Formula	Space group	Case	Method	Remark	Computed E_g [eV]	measured
Mg4MnSe2Te3	Imm2	-	r2SCAN+rVV10	not the ground state	1.69	-
trigonal Mg2Cd3HgTe6 (magnesium cadmium mercury telluride)	P3m1	-	DFT-LDA	-	0.58	-
CaZnCl4	I41/a	-	HSE06 hybrid DFT	-	5.85	-
cubic NaBaBi intermetallic	F-43m	-	HSE06 hybrid DFT	-	1.24	-
orthorhombic Fe6SnPb5 intermetallic	Imm2	-	PBEsol+DMFT	-	0.00	-
NbVPt8	Cmmm	on the lattice of NbVAu8	HSE06 hybrid DFT	-	0.00	-
orthorhombic SrGaSi (strontium gallium silicide)	Pmmm	-	HSE12+SOC	-	0.00	-
CoAl2	P-62m	-	AM05	-	0.00	-
tetragonal ScGaN2 (scandium gallium nitride)	P4/nmm	-	HSE06 hybrid DFT	-	1.49	-
tetragonal Ba2TaSnO6 (barium tantalum tin oxide)	P4/mmm	under an applied pressure of 16 GPa	HSE03	-	0.00	-
triclinic Au2HgGeTeSSe2	P1	at the lattice parameters of Ag2HgGeTeSSe2	HISS	doubtful: this method may have relaxed the cell to another structure than the given one	1.76	-
Be4Te3Se	Amm2	-	HSE06 hybrid DFT	-	2.58	-
monoclinic V4TiO8 (vanadium titanium oxide)	C2/m	-	HSE06 hybrid DFT	not the ground state	1.95	-
double perovskite Ca3WO6	-	biaxially strained by +2.4% in the (100) plane	r2SCAN meta-GGA	-	3.61	unstrained Ca3WO6 (P21/c): band gap 3.6 eV (powder, diffuse reflectance)
trigonal CsAgHfF6 (cesium silver hafnium fluoride)	P312	applied [1-100]–[11-20] shear of +2.25%	rSCAN	-	3.88	-
orthorhombic ZnSn3O4 (zinc tin oxide)	Pmm2	-	vdW-DF-C09	-	0.61	-
33R-SiC	R3m	+1% biaxial strain in the (11-20) plane	HSE06 hybrid DFT	-	2.77	unstrained SiC (33R, R3m): band gap 3.0 eV (4.2 K)
Cs3Au2Br	Immm	-	WC	-	2.73	-
tetragonal Sr2ZnSe2F2	P-4m2	-	GW (G₀W₀@r2SCAN)	-	3.79	-
cubic Rh2ZnGe (rhodium zinc germanide)	Fm-3m	-	HSE06 hybrid DFT	-	0.00	-
zinc-blende GaN	F-43m	-	DD-r2SCANH+SOC	-	3.47	band gap 3.3 eV (zincblende, 0 K, direct)
cubic RuAl2 intermetallic	Fm-3m	-	HSE06 hybrid DFT	-	0.00	RuAl2 (Fddd): band gap 0.3 eV (polycrystal, 95% dense, Arrhenius fit of resistivity above 500 K)
WMoRu2	P4/mmm	-	HSE03	-	0.00	-
trigonal BeCd2Zn3Te6 (beryllium cadmium zinc telluride)	P3m1	-	HSE06 hybrid DFT	-	1.80	-
beta-NaFeO2-type MgSiN2	-	-	M06-SX	-	5.93	band gap 5.6 eV (wurtzite-type superstructure, orthorhombic, powder, X-ray absorption and emission spectroscopy)
cubic TiO2 (titanium oxide)	Pa-3	at the lattice parameters of GeO2	DD-RSH-CAM	-	3.77	unstrained TiO2 (phase not stated): band gap 3.2 eV (bulk)
tetragonal CaSeO4	I41/amd	-	HISS+SOC	-	6.97	-
zinc-blende MgSe	F-43m	biaxially strained by +3% in the (001) plane	HSE06 hybrid DFT	-	3.41	unstrained MgSe (zinc blende, F-43m): band gap 4.05 eV (300 K)
rhombohedral NaN3	-	-	HISS	-	5.87	-
hexagonal RbCdP (rubidium cadmium phosphide)	P-6m2	-	HSE03	-	0.69	-
monoclinic Ta2Mo intermetallic	C2/m	-	DFT-LDA	-	0.00	-
tetragonal SrCaTe2 (strontium calcium telluride)	P4/mmm	-	r2SCAN meta-GGA	-	2.06	-